Calculated properties

rev-vdW-DF2 predicts that VOCl3 (Aem2) has a computed band gap of 2.51 eV.
HSE06 predicts that Rb2MgCdF6 (Fm-3m) (+1% biaxial strain in the (001) plane) has a computed band gap of 7.18 eV.
TM gives BaSrLaFeO6 (F-43m) (remark: not the ground state) a computed band gap of 0.59 eV.
HSE06 gives Ti3Pt (Pm-3m) a computed band gap of 0.00 eV. Experiment gives Ti3Pt (Pm-3n) a band gap of 0 eV (a metal, no gap).
r2SCAN gives Ca3WO6 (P21/c) (+1.2% uniaxial strain along [100]) a computed band gap of 3.57 eV. Experimentally, unstrained Ca3WO6 (P21/c) has a band gap of 3.6 eV (powder, diffuse reflectance).
r²SCAN+D3(BJ) predicts that beta-GaS has a computed band gap of 1.94 eV. In experiments on it, the band gap is 2.5 eV.
AM05 predicts that Zr2PtIr3Si4 (P-4m2) has a computed band gap of 0.00 eV.
HSE06+D3(BJ) gives HfVSn2S8 (P3m1) (no spin) a computed band gap of 0.00 eV.
HSE06+D3 predicts that ZrTiSnS6 (R3) (-1% biaxial strain in the (0001) plane) has a computed band gap of 1.31 eV.
GW (G0W0 from PBEsol) predicts that InGaSSe (Pmn21) (-1% biaxial strain in the (001) plane) has a computed band gap of 2.14 eV.
vdW-DF-cx predicts that Pb2Ge2SSe3 (Cmmm) has a computed band gap of 0.00 eV.
r2SCAN gives Ni3AgCuGa3 (Pmm2) (at 8 GPa) a computed band gap of 0.00 eV.
r2SCAN gives Cu5Zn4In (P4/mmm) (+1.6% uniaxial strain along [110]) a computed band gap of 0.00 eV.
HSEsol predicts that InAl4PSb4 (I-4) (at 1 GPa) has a computed band gap of 1.69 eV.
MS1 predicts that Y3PdNiCuSi3 (P-6) (+1.2% biaxial strain in the (0001) plane) has a computed band gap of 0.00 eV.
LDA (VWN) predicts that VSn4S6Se4 (P3m1) has a computed band gap of 0.00 eV.
r2SCAN predicts that ZrPt6Ag (P4/mmm) (+2.4% biaxial strain in the (001) plane) has a computed band gap of 0.00 eV.
LDA predicts that Mg2Sc2O5 (P63/mmc) (-4.5% uniaxial strain along [1-100]) has a computed band gap of 2.74 eV.
HSE06 predicts that MgHg2S2Se (I4mm) has a computed band gap of 0.00 eV.
vdW-DF2 gives CuAlO2 (R3m) (remark: doubtful: it relaxed to a cell whose proportions differ from the given one's by over 8%) a computed band gap of 0.00 eV.
r2SCAN predicts that TiWMn4 (F-43m) has a computed band gap of 0.00 eV.
LDA (VWN) gives Sc2TiCu (P4/mmm) (-1% uniaxial strain along [001]) a computed band gap of 0.00 eV.
HSE06 predicts that AgSbF4 (P4/mmm) has a computed band gap of 3.09 eV.
r2SCAN gives Sr2CaB6O12 (R-3) (on the lattice of Ba2CaB6O12) a computed band gap of 5.56 eV.
HSE06 predicts that ScAg5As (P4/mmm) (-1% biaxial strain in the (001) plane) has a computed band gap of 0.00 eV.
HSE06 gives Ti3CoPt2Si3 (P3m1) (+2% biaxial strain in the (0001) plane) a computed band gap of 0.00 eV.
vdW-DF2 predicts that MnRh2Cd4 (P4/mmm) has a computed band gap of 0.00 eV.
HSE06 gives β-BaHfP2O8 a computed band gap of 6.27 eV.
HSE06 gives Sn5STe4 (C2/m) (remark: doubtful: the gap is so narrow that the bands may be crossed or inverted) a computed band gap of 0.14 eV.
LDA gives Hf2SnS5Te (P3m1) (+1.5% biaxial strain in the (0001) plane) a computed band gap of 0.00 eV.
PBEsol predicts that LaGdBiO2 (P4/mmm) has a computed band gap of 0.00 eV.
mTASK predicts that MoCl6 (P-31m) has a computed band gap of 1.52 eV.